Calculated properties

Crystal & Space group & Case & Theory & Remark & Volume [Å^3/atom] & experiment \\
\hline
C$_2$INO & P-1, no. 2 & - & r²SCAN+D3(BJ) & - & 21.2 & - \\
nickel disulfide (NiS$_2$) & P-3m1, no. 164 & - & rVV10 & - & 16.2 & NiS2 (Pa-3): volume = 15.33 Å³/atom (diffraction) \\
barium germanate (BaGeO$_3$) & R-3, no. 148 & ε$_{biax}$ = +1% in the (11-20) plane & DFT-PBEsol & - & 14.2 & - \\
Pb4SnS4Se & R-3m & - & DFT-r2SCAN & - & 26.8 & - \\
B2 MgSc & - & - & DFT-r2SCAN & - & 23.3 & - \\
Al$_2$BiSbO$_8$ & Cmmm, no. 65 & - & DFT-PBEsol & - & 10.8 & - \\
TiNH & F-43m, no. 216 & - & SevenNet-0 (machine-learned potential) & - & 8.5 & - \\
In$_3$NbO$_4$ & Imm2, no. 44 & - & WC & - & 19.0 & - \\
rhombohedral molybdenum disulphide & - & 1 GPa & GFN1-xTB (tight binding) & doubtful: it relaxed to a cell whose proportions differ from the given one's by over 8% & 17.5 & MoS2 (R3m) at ambient pressure: volume = 17.68 Å³/atom (diffraction) \\
Sn2GeSi2 & R-3m & +1.6% biaxial strain in the (0001) plane & DFT-r2SCAN & - & 26.9 & - \\
LiNbO3-type zinc metastannate & - & - & DFT-HSE06 & - & 11.2 & - \\
CV2 & P-3m1 & +2% uniaxial strain along [0001] & DFT-PBEsol & - & 10.7 & unstrained CV2 (Pbcn): volume = 10.99 Å³/atom (diffraction) \\